Simulation summary

| Crystal | Symmetry | System | Method | Remark | Result | observed |
|---|---|---|---|---|---|---|
| Mn2Co21B6 | Fm-3m | at p = 3 GPa | r²SCAN | - | volume 9.6 Å³ per atom | - |
| Nb2PtSi2 | Immm | - | PET-OMat-S (machine-learned potential) | - | lowest optical phonon at the zone centre (negative if imaginary) 88.30 cm⁻¹ | - |
| Pd2CuSn | P4/mmm | - | optB88-vdW | - | density of states within about 0.2 eV of the Fermi level 0.443 states/eV per atom; mean Fermi velocity 6.379 10⁵ m/s | - |
| Co6Pt2FeNi | Amm2 | - | PET-OMat-S (machine-learned potential) | - | bulk modulus 133 GPa | - |
| Hf3Fe | Cmcm | - | CHGNet 0.3.0 (machine-learned potential) | doubtful: it relaxed to a cell whose proportions differ from the given one's by over 8% | volume 19.1 Å³ per atom | - |
| ordered Pd5Se0.5S3.5 | P1 | - | HSE06 | - | density of states within about 0.4 eV of the Fermi level 0.319 states/eV per atom | - |
| Zn5In2S8 | I-4m2 | - | r²SCAN0 | - | computed band gap 3.64 eV | Zn5In2S8 (hexagonal): band gap 2.84 eV |
| AgFe2SbTe4 | Aem2 | -1.2% biaxial strain in the (001) plane | PBEsol | - | longest distance from Fe to its first shell of neighbours 2.533 Å; strain normal to the (001) plane 1.778 % | - |
| ordered BaCuP0.5As0.5 | P-6m2 | (10-10) plane strained biaxially by +3%, remaining dimensions unchanged | HSE06 | - | density of states within about 0.2 eV of the Fermi level 0.030 states/eV per atom | - |
| ZrTi2Pt3Si3 | P3m1 | +1% biaxial strain parallel to (0001) | HSE06 | - | computed band gap 1.72 eV | - |
| MnFe3In4 | P4/mmm | - | r²SCAN+rVV10 | doubtful: it relaxed to a cell whose proportions differ from the given one's by over 8% | formation energy 0.19 eV per atom | - |
| Eu2H3Cl | P-3m1 | - | PBEsol | - | magnetic moment 2.33 μB per atom | - |
| Ba3Mg3In2Ga | P-62m | - | HSE06 | - | volume 32.9 Å³ per atom | - |
| Rb2Cu2TiS4 | P42/mcm | +1% biaxial strain in the (001) plane | r²SCAN | - | electron effective mass 1.04 electron masses | - |
| PbMnCdF6 | P312 | on the lattice of PbMnZnF6 | PBEsol | - | hole mass (harmonic mean over directions) 2.838 m_e; largest spin moment on one atom 4.508 μB; magnetocrystalline anisotropy (positive for an easy axis) -0.019 meV/atom; magnetocrystalline anisotropy per volume (positive for an easy axis) -0.207 MJ/m³; orbital moment of the most magnetic element 0.001 μB | - |
| SrMg2Pd | Cmcm | - | MS-B86bl | - | density of states within about 0.2 eV of the Fermi level 0.595 states/eV per atom | - |
| SrFe2O6 | P63/mcm | - | r²SCAN | not the ground state | formation energy -1.75 eV per atom | - |
| Y3Cu2Pd2Ga4 | Cm | +4.5% biaxial strain parallel to (001) | MS0 | - | computed band gap 0.00 eV | - |
| ordered VMoSe0.5Te3.5 | P3m1 | same cell size and shape as W2Mo2SeTe7 | HSE06 | - | magnetic moment 0.17 μB per atom | - |
| ordered Mg0.5Cd0.25Hg0.25Te | I-4 | -3% biaxial strain parallel to (001) | TASK | - | hole mass (harmonic mean over directions) 0.383 m_e | - |
| C4H9N | P21/c | +6.75% shear strain between [100] and [010] | PET-OMat-S+D3(BJ) (machine-learned potential) | - | energy relative to the unstrained cell 0.804 meV/atom; shear stress 0.390 GPa | - |
| HfTiZr4Si4 | P4/m | +1% biaxial strain in the (001) plane | PBEsol | - | volume 17.8 Å³ per atom | - |
| CuMnO2 | P-1 | -1% [100] uniaxial strain | PBEsol+U | - | largest spin moment on one atom 3.795 μB | unstrained CuMnO2 (triclinic, magnetically ordered, P-1): ordered moment 3.05 μB (powder, for Mn, earlier neutron diffraction) |
| ordered Mg3Sn0.5Si0.5O | P4/mmm | - | SevenNet-l3i5 (machine-learned potential) | - | formation energy -1.03 eV per atom | - |